LAK run on trigonal MgS2SeZn2 [#156] finished: m_h* (harmonic average over directions) = 0.459 m_0
HSE06 hybrid DFT run on hexagonal PbS2Zn [#187] finished: computed E_g = 0.8 eV
MACE-MPA-0 (machine-learned potential) run on Cs2LaTa2O8 [P4/mmm], -1.6% uniaxial strain along [100] finished: volume per atom = 18 Å³ per atom
PBE+U run on monoclinic CaCrO5Sn [#15] finished: volume per atom = 14 Å³ per atom
DFT (PBEsol) run on trigonal Ag2CuIr3 [#156] (remark: doubtful: it includes the strain energy of another functional's geometry) finished: ΔE_f = 0.2 eV per atom
DFT (PBE) run on CsCl-type CoGa finished: lattice parameter a = 2.883 Å, D_calc = 8.914 g/cc, nearest-neighbor distance averaged over all atoms = 2.497 Å; vs expt.: a = 2.878 Å (diffraction)
PBE+D3(BJ) run on trigonal S4TiZr [#164] finished: volume per atom = 20 Å³ per atom
DFT (PBEsol) run on rhombohedral As2Ga4InP3 [#160] finished: m_h* (harmonic average over directions) = 0.142 m_0
r2SCAN meta-GGA run on Cl2YZr, atomically thin sheet, +1.2% biaxial strain in its plane finished: lowest zone-center optical phonon frequency (negative if imaginary) = 77.53 1/cm
DFT (PBE) run on tetragonal Bi3In5 [#140], +0.75% uniaxial strain along [110] finished: lattice parameter a = 8.453 Å, lattice parameter c = 13.27 Å, D_calc = 8.417 g/cc, nearest-neighbor distance averaged over all atoms = 3.262 Å, minimum first-shell distance around In = 3.212 Å, maximum distance from In to its first-shell neighbors = 3.924 Å; vs expt.: unstrained Bi3In5 (tetragonal, I4/mcm): a = 8.544, c = 12.68 Å
r2SCAN meta-GGA run on hexagonal Co6Ge5SiTi [#183] finished: net magnetic moment μ = 0.3 μB/atom
CHGNet 0.3.0 (machine-learned potential) run on orthorhombic MoO5W [#38] (remark: without LO-TO splitting) finished: highest-frequency Γ mode without LO–TO splitting = 784 1/cm
GLLB-SC run on trigonal HgMgS3Zn [#156] finished: effective mass of electrons = 0.19 m_0
rev-vdW-DF2 run on 3R-tungsten disulfide [#160], at 0.5 GPa finished: volume per atom = 18 Å³ per atom; vs expt.: WS2 (R3m) at ambient pressure: volume 17.74 Å³/atom (diffraction)
DFT (PBEsol) run on rhombohedral PbSSeZn [#160] finished: D_calc = 7.261 g/cc, nearest-neighbor distance averaged over all atoms = 2.661 Å, lattice parameter a = 3.887 Å, lattice parameter c = 20.11 Å, ⟨d_NN⟩ (Zn site, 6-fold coordination) = 2.645 Å
LAK run on monoclinic HfSi8Ti3Zr4 [#6], +1.5% biaxial strain in the (001) plane finished: computed E_g = 0.0 eV
DFT (PBE) run on Ba2ZrTiO6 [P4/mmm] finished: computed E_g = 2.3 eV; vs expt.: Ba2ZrTiO6 (alloy, Pm-3m): band gap 3.3 eV (diffuse reflectance)
DFT (PBEsol) run on rhombohedral copper stannate [#148] finished: volume per atom = 11 Å³ per atom
PBE+SOC run on Zr2InS3 [P-3m1], at 1.5 GPa finished: average DOS within approximately ±0.2 eV of the Fermi level = 0.467 states/eV per atom
GFN1-xTB (tight binding) run on WMoS4 [R3m], -0.75% uniaxial strain along [1-100] (remark: doubtful: it relaxed to a cell whose proportions differ from the given one's by over 8%) finished: volume per atom = 17 Å³ per atom
MACE-MPA-0 (machine-learned potential) run on monoclinic CoNi2PdSi8 [#8] finished: volume per atom = 14 Å³ per atom
DFT-LDA run on η2-AlCu [#12], +4.5% uniaxial strain along [001] finished: volume per atom = 14 Å³ per atom; vs expt.: unstrained AlCu (C2/m): volume 14.03 Å³/atom (diffraction)
PBE+D3(BJ) run on trigonal S2Se2SnZr [#156], +1% uniaxial strain along [1-100] (remark: doubtful) finished: effective mass of electrons = 0.43 m_0
PBE+U run on BaFe2B2O6 [I4/mcm] finished: net magnetic moment μ = 0.0 μB/atom
DFT-LDA run on monoclinic As4Ba3Sn2 [#14], +2.4% uniaxial strain along [001] finished: maximum distance from Sn to its first-shell neighbors = 2.795 Å, average strain perpendicular to the loading direction = -0.721 %
DFT (PBEsol) run on TaNb7C8 [P2/m], +2% biaxial strain in the (001) plane finished: volume per atom = 11 Å³ per atom
MEAM (force field) run on hexagonal close-packed rhodium, +2.4% uniaxial strain along [11-20], other dimensions held finished: E(ε) − E(0) = 11.43 meV atom⁻¹, tension-positive uniaxial stress = 10.70 GPa
MACE-MPA-0 (machine-learned potential) run on rhombohedral AlIn2O6Sc [#146] (remark: without LO-TO splitting) finished: highest-frequency Γ mode without LO–TO splitting = 628 1/cm
DFT (PBE) run on monoclinic C2N2Nb3Ta [#12], +3% biaxial strain in the (100) plane finished: average DOS within approximately ±0.2 eV of the Fermi level = 0.381 states/eV per atom, E(ε) − E(0) = 30.63 meV atom⁻¹, direction-averaged in-plane stress σ_ip (positive for tension) = 14.65 GPa
GW (G0W0@LDA) run on HfSiO4 [F-43m], +2% biaxial strain in the (001) plane finished: computed smallest direct gap = 7.207 eV
DFT (PBE) run on tetragonal CaO6PbZr2 [#123] (remark: without LO-TO splitting) finished: highest-frequency Γ mode without LO–TO splitting = 758 1/cm
PBE+D3(BJ) run on rhombohedral BiS6Sb3 [#160] (remark: doubtful: the gap is so narrow that the bands may be inverted) finished: effective mass of electrons = 0.19 m_0